First-principles data

Formula	Symmetry	Case	Functional	Result	experiment
GeSiO4	I41md	uniaxial [110] strain of +2%	r²SCAN	volume 9 Å³/atom	-
SrMgO4	C2	-	r²SCAN	calculated band gap 3.5 eV	-
CsKAg2O4	C2	-3% (001) biaxial strain, out-of-plane dimension fixed	PBEsol	energy relative to the unstrained cell 6.554 meV/atom; mean in-plane stress, positive in tension -1.712 GPa	-
SrZnO2	R-3m	-	HSE06	calculated band gap 3.8 eV	SrZnO2 (Pnma): band gap = 3.95 eV (nanostructure, optical absorption edge)
SrAs2O6	C2/m	at the lattice parameters of SrV2O6	DSH	calculated smallest direct gap 5.468 eV	-
FrTl2NbS4	I-42m	uniaxial [110] strain of -1.6%	PET-MAD-S 1.6+D3(BJ) (machine-learned potential)	volume 32 Å³/atom	-
Ba4N2FI	R-3m	-	LDA	volume 25 Å³/atom	-
Cs2SnBr2Cl2I2	Fmmm	-	PET-OMat-S+D3(BJ) (machine-learned potential)	highest zone-centre vibration of the computed cell 261.7 cm⁻¹; energy of mixing from Cs2SnBr4I2 and Cs2SnCl4I2 in the I4/mmm structure 3.319 meV/atom	-